Computed values

Within r2SCAN meta-GGA, trigonal InGa₃Te₂Se₂ (P3m1) (remark: doubtful: it includes the strain energy of another functional's geometry) is found to have a ΔH_f of -0.51 eV per atom. Within DFT-LDA, GeSi5N8 (I-4) (+1.6% biaxial strain in the (001) plane, other dimensions held) is found to have an average electron effective mass of 0.65 m0. Within DFT (PBE), MgZnSSe (P3m1) is found to have a density of 3.565 g/cm^3, a mean nearest-neighbour distance of 2.442 Å, a cell length a of 4.033 Å, a unit-cell parameter c of 26.55 Å and a mean Mg-site bond distance (CN = 4) of 2.517 Å. Within PBE+D3(BJ), VSn2S3Se3 (P3m1) (-1% biaxial strain in the (0001) plane) is found to have a cell length a of 3.581 Å, a unit-cell parameter c of 17.63 Å, a density of 5.270 g/cm^3, a mean nearest-neighbour distance of 2.563 Å, a d_min(S–first shell) of 2.560 Å and a longest center-to-vertex distance in the S coordination polyhedron of 2.564 Å. rhombohedral Ga₂TeSe (R3m) ((0001) biaxial strain, ε = -2.4%) was studied in rev-vdW-DF2, where its volume equals 27.0 Å³ per atom. wurtzite SiC (uniaxially strained by -0.5% along [112̄0]) was studied in DFT (PBEsol), where its average transverse strain equals 0.073 %. Within GFN1-xTB (tight binding), α-Ga2O3 (R-3c) (+1% biaxial strain in the (0001) plane) is found to have a volume of 10.6 Å³ per atom. Experiment gives unstrained Ga2O3 (C2/m) a volume of 10.44 Å³/atom (273 K, diffraction). hexagonal Ga₂ScN₃ (P6₃mc) (at the lattice parameters of Ga₂AlN₃) was studied in HSE06 hybrid DFT, where its theoretical band gap equals 3.96 eV.